First-principles data

[GW (G0W0 from PBE)] cubic TiSrO₃ (space group #221), Pmmm initial structure: calculated E_g = 3.39 eV; vs experimental value: band gap 3.1 eV (perovskite, indirect)
[DFT-PBEsol] strontium hafnium lead oxide Sr₂HfPbO₆ (space group #225) (remark: doubtful): orientationally averaged effective hole mass (harmonic average) = 1.252 m0
[MACE-MPA-0 (machine-learned potential)] B1 SiC: relative energy vs. the R3m polymorph = 765.3 meV atom⁻¹
[PET-OMAD-S (machine-learned potential)] zirconium molybdenum nitride ZrMo₅N₆ (space group #12) (remark: without LO-TO splitting): highest-frequency Γ mode without LO–TO splitting = 617 cm⁻¹
[HSE06@PBE] indium gallium oxide InGaO₂, two-dimensional crystal (remark: doubtful): E_vac − E_VBM = 7.85 eV
[optB88-vdW] titanium boride TiB (space group #62): electronic density of states near the Fermi level (within about 0.2 eV) = 0.501 states/eV per atom
[DFT-r2SCAN] Ag-Cu-In compound Ag₂CuIn (space group #156), P = 4 GPa: lattice parameter a = 2.940 Å, c-axis lattice parameter = 27.31 Å, theoretical density = 9.603 g cm⁻³, mean distance to the closest neighbouring atom = 2.754 Å, smallest first-neighbour distance of indium = 2.724 Å, maximum distance from In to its first-shell neighbors = 3.035 Å
[DFT-PBE] TaMoCo4 (space group F-43m): E_form = -0.09 eV/atom
[DFT-PBE] cesium potassium mercury antimonide CsK₃Hg₄Sb₄ (space group #10), +3% uniaxial deformation along [100]: volume = 38.5 Å³ per atom
[DFT-HSE06] copper neodymium oxide CuNdO₂ (space group #141), with the lattice vectors of NaNdO₂: largest local magnetic moment (spin contribution) = 2.894 Bohr magnetons
[PET-OMat-S (machine-learned potential)] CdPbSTe (space group #160) (remark: without LO-TO splitting): highest-frequency Γ mode without LO–TO splitting = 167 cm⁻¹
[DFT-PBEsol] rock-salt HfC, uniaxially strained by -3% along [001], zero transverse strain (remark: without LO-TO splitting): highest-frequency Γ mode without LO–TO splitting = 547 cm⁻¹
[PBE0@PBE] SnGeSSe (space group #160): calculated direct band gap = 0.863 eV
[DFT-PBEsol] cadmium cobalt fluoride CdCoF₄ (space group #65), with the lattice vectors of MgCoF₄: largest local magnetic moment (spin contribution) = 2.590 Bohr magnetons
[WC] NiTeSe (space group P3m1), +1% uniaxial strain along [0001]: electronic density of states near the Fermi level (within about 0.2 eV) = 0.487 states/eV per atom, mean Fermi velocity ⟨v_F⟩ = 5.458 10⁵ m/s
[DFT-r2SCAN] zirconium nitride ZrN (space group #194), -0.5% uniaxial deformation along [0001]: electronic density of states near the Fermi level (within about 0.2 eV) = 0.259 states/eV per atom, energy difference ΔE with respect to the unstrained lattice = 0.524 meV atom⁻¹, uniaxial stress (+ tensile, − compressive) = -2.589 GPa
[r²SCAN+D3(BJ)] Sn₂S₃Se (space group #8), (100) plane strained biaxially by -1.5%: calculated E_g = 1.35 eV
[DFT-HSE06] barium zirconium titanium oxide Ba₂ZrTiO₆ (space group #99): calculated E_g = 3.89 eV; vs experimental value: Ba2ZrTiO6 (alloy, Pm-3m): band gap 3.3 eV (diffuse reflectance)
[r²SCAN+rVV10] hafnium zirconium oxide Hf₃ZrO₈ (space group #25): energy relative to the I4̄2m ordering = -0.084 meV atom⁻¹
[DFT-PBE] platinum silicide Pt₂Si (space group #139), +0.5% uniaxial deformation along [001]: min. optical phonon freq. at Γ (imag. as negative) = 126.0 cm⁻¹
[PET-OMat-S (machine-learned potential)] Mn-Fe-Pd-Ni compound MnFePdNi₅ (space group #38): Voigt–Reuss–Hill shear modulus = 84.86 GPa, modulus of elasticity (Hill average) = 218.6 GPa
[DFT-r2SCAN] Al2PAs (space group R3m) (remark: without LO-TO splitting): highest-frequency Γ mode without LO–TO splitting = 421 cm⁻¹
[DFT-PBEsol] tungsten sulfide WS₃ (space group #127): volume = 31.5 Å³ per atom
[DFT (LDA)] FeB-type TiSi (space group #62), +2% uniaxial deformation along [010]: volume = 14.3 Å³ per atom
[SevenNet-l3i5+D3(BJ) (machine-learned potential)] MoW₃Se₆Te₂ (space group #6): Voigt–Reuss–Hill shear modulus = 18.24 GPa, modulus of elasticity (Hill average) = 48.91 GPa, Poisson's ratio (Hill) = 0.341
[DFT-PBEsol] alpha-VNaO₂, (001) plane strained biaxially by +1.5% (remark: not the ground state): lattice parameter a = 2.997 Å, c-axis lattice parameter = 16.02 Å, theoretical density = 4.227 g cm⁻³, mean distance to the closest neighbouring atom = 2.116 Å, smallest first-neighbour distance of sodium = 2.352 Å, maximum distance from Na to its first-shell neighbors = 2.355 Å; vs experimental value: unstrained VNaO2 (R-3m): a = 2.996, c = 16.1 Å (powder, 100 K, diffraction)
[DFT-PBE] Pb₃S₂Se (space group #63) (remark: doubtful: the cells may differ in a second way, such as a distortion that only some of them made, so their differences needn't come from the stated change): volume = 28.1 Å³ per atom
[GW (G0W0 from PBE)] ScGa2AlO6 (space group R3): calculated direct band gap = 5.715 eV
[DFT-PBEsol] CaSrTi2O6 (space group P4/mmm): effective mass of electrons = 0.53 m0
[DFT-PBEsol] In₃PAsSb (space group #156): min. optical phonon freq. at Γ (imag. as negative) = 28.24 cm⁻¹
[mBJ] minrecordite ZnCaC₂O₆: orientationally averaged effective hole mass (harmonic average) = 2.721 m0
[DFT-PBE] lithium vanadium niobium oxide Li₂VNbO₆ (space group #148), with the lattice vectors of Li₂TaNbO₆: calculated E_g = 1.15 eV